When orthorhombic Ni$_{5}$PdGe$_{3}$ in Amm2 is calculated with MACE-MPA-0 (machine-learned potential), the volume per atom is 12.6 Å³/atom. We ran r²SCAN on monoclinic PbTiAs$_{2}$O$_{8}$ in C2/m (+4.5% biaxial strain in the (010) plane) and found that its electron effective mass is 1.37 m₀. When hexagonal TaN (tantalum nitride) in P6$_{3}$mc is calculated with r²SCAN+rVV10, the volume per atom is 12.9 Å³/atom. Experimentally, TaN (P6/mmm) has a volume of 11.31 Å³/atom (diffraction). When Cu6AlGaPtO8 in F-43m is calculated with r²SCAN, the D$_{calc}$ is 6.358 g/cm³, the ⟨d$_{NN}$⟩ is 1.907 Å, the length of lattice vector a is 9.424 Å and the mean Cu-site bond distance (CN = 5) is 2.137 Å. When orthorhombic TiAlO3 in #62 (+4.5% isotropic strain within the (001) plane) is calculated with PBEsol, the volume per atom is 9.5 Å³/atom. When tetragonal Zr$_{2}$Co$_{2}$Sn in P4/mbm (+1.5% uniaxial strain along [001]) is calculated with PBEsol, the volume per atom is 16.4 Å³/atom. When orthorhombic Fe$_{7}$Co$_{2}$Al$_{3}$ in Immm (Immm order with 67% unlike pairs) is calculated with r²SCAN (remark: doubtful: it includes the strain energy of another functional's geometry), the formation energy per atom is -0.14 eV/atom. We ran r²SCAN on tetragonal TiNi (nitinol) in P4/nmm and found that its formation energy per atom is -0.28 eV/atom. As measured, TiNi (phase not stated) has a formation enthalpy of -15.9 kcal/mol (298 K). When orthorhombic TaNb$_{2}$MoW$_{12}$ in Fmmm is calculated with r²SCAN+SOC, the electronic DOS in a window of about ±0.4 eV centered on the Fermi energy is 0.385 states/eV per atom. When Cu3Ge in P63/mmc is calculated with r²SCAN, the length of lattice vector a is 5.236 Å, the c lattice constant is 4.178 Å, the D$_{calc}$ is 8.814 g/cm³ and the ⟨d$_{NN}$⟩ is 2.573 Å. As measured, Cu3Ge (P63/mmc) has a = 4.169, c = 7.499 Å (D0_18, phase stable above 636 C). When hexagonal YTe (yttrium monotelluride) in P6$_{3}$/mmc (on the lattice of ScTe) is calculated with SCAN (remark: doubtful), the electronic DOS in a window of about ±0.2 eV centered on the Fermi energy is 0.359 states/eV per atom. When Na2AgTlF6 in R3 (at 7.5 GPa) is calculated with r²SCAN, the electron effective mass is 0.61 m₀. When cubic Lu$_{6}$Bi$_{2}$O in Fm-3m is calculated with r²SCAN, the electronic DOS in a window of about ±0.2 eV centered on the Fermi energy is 1.094 states/eV per atom. We ran AM05 on tetragonal TiFeN in P4/nmm (spins up-up-down-down) and found that its electronic DOS in a window of about ±0.4 eV centered on the Fermi energy is 0.760 states/eV per atom, its highest spin magnetic moment among all atomic sites is 1.765 μ_B and its ΔE vs. the FM-start solution is 122.1 meV per Fe atom. When hexagonal SrAuAs in P-6m2 (at 1 GPa) is calculated with r²SCAN, the theoretical energy band gap is 0.00 eV. When rhombohedral Cd$_{7}$Se$_{5}$Te$_{2}$ in R3m is calculated with r²SCAN, the electron effective mass is 0.08 m₀. We ran rev-vdW-DF2 on triclinic As$_{4}$SO$_{7}$ in P-1 and found that its volume per atom is 16.1 Å³/atom. We ran TPSS on hexagonal Hf$_{4}$C$_{2}$AsS in P-6m2 (+1% uniaxial strain along [0001]) and found that its electronic DOS in a window of about ±0.2 eV centered on the Fermi energy is 0.326 states/eV per atom. We ran GFN1-xTB (tight binding) on orthorhombic B$_{6}$NP$_{5}$ in Pmm2 and found that its lowest optical phonon frequency at Γ (imaginary shown as negative) is 170.1 cm^-1. When tetragonal KHgPS$_{4}$ in I-4 is calculated with HSE06, the theoretical minimum direct band gap is 3.489 eV. We ran vdW-DF on LiCa2AgCl6 in R3 (at 1.5 GPa) and found that its hole effective mass (harmonic mean over directions) is 3.352 m₀. When hexagonal LaNi$_{2}$Ga in P6$_{3}$/mmc is calculated with PET-OMat-S (machine-learned potential), the formation energy per atom is -0.52 eV/atom. When tetragonal SnPb$_{2}$Si$_{13}$ in P-42m (+2.4% biaxial strain in the (001) plane, other dimensions held) is calculated with r²SCAN, the ⟨d$_{NN}$⟩ is 2.461 Å, the min. Pb–1NN distance is 2.619 Å and the longest Pb–neighbour distance in the first coordination sphere is 2.637 Å. We ran mBEEF on tetragonal Zr$_{5}$Ru$_{4}$In in P4/mmm (+2.4% uniaxial strain along [100]) and found that its elastic strain energy is 8.017 meV per atom and its uniaxial tensile stress (negative in compression) is 5.890 GPa.